First-principles data

Within MS2, Ge substituting for P in rock-salt SnP (Fm-3m) (1 in 16) is found to have a DOS within ~0.4 eV of EF of 0.318 states/eV per atom. A (100) slab of NaAlSi (approx. thickness 8 Å, Mg instead of the outermost Al) was studied in GGA-PBEsol, where its DOS within ~0.2 eV of EF equals 0.538 states/eV per atom. In experiments on YNiO3 (monoclinic distorted perovskite, insulating state, P21/c), the ordered moment is 1.4 μB (powder, for Ni). Within RPBE, orthorhombic yttrium nickelate is found to have a maximum site-projected spin moment of 0.764 μB. Within r2SCAN+rVV10, cubic potassium hexabromoosmate (Fm-3m) is found to have a DOS within ~0.4 eV of EF of 0.366 states/eV per atom, a spin polarization near the Fermi level of -98.02 % and a maximum site-projected spin moment of 1.503 μB. Experiment gives GaTe0.5Se0.5 (alloy, monoclinic, C2/m) a band gap of 1.8 eV (nanostructure, photoluminescence). Within PBE+D3, an atomically thin sheet of rhombohedral Ga2TeSe (R3m) (2 monolayers) is found to have a theoretical Eg^dir of 1.028 eV. Within DFT-LDA, a Cr-for-vanadium substitution in trigonal WVS3Se (P3m1) (1-in-4 replacement) is found to have a DOS within ~0.4 eV of EF of 0.355 states/eV per atom, a total magnetization of the cell of 0.053 μB and a maximum site-projected spin moment of 0.035 μB. Within HSE, neutral Al on the Ru site in tetragonal RuAl2 (I4/mmm) (27-atom supercell) (remark: doubtful: the run may have ended in a false, metastable or unconverged electronic or spin state) is found to have a total magnetization of the cell of 0.181 μB and a maximum site-projected spin moment of 0.036 μB. Neutral Ga on the In site (site 2 of 3) in trigonal InGaSb2 (P3m1) (36-atom supercell, referenced to the pure elements) was studied in DFT-LDA, where its defect formation enthalpy ΔHf equals -0.12 eV. The (11-20) surface of BaSrF4 (R-3m) (6.4 Å film) was studied in HSE06@PBE, where its ionization potential (IP) equals 7.96 eV. A neutral vacant N site (site 1 of 2) in trigonal TaNbN (P31m) (27-atom supercell) was studied in r²SCAN, where its mean outward NN displacement Δr around the defect equals 0.006 Å and its largest atomic shift in the host crystal equals 0.022 Å. A neutral N vacancy in AlWCN (P3m1) (36-atom cell, from the pure elements) was studied in GGA-PBE, where its defect formation enthalpy ΔHf equals 3.20 eV. monoclinic molybdenum diphosphide (C2/m) was studied in DFT-LDA, where its DOS within ~0.2 eV of EF equals 0.228 states/eV per atom.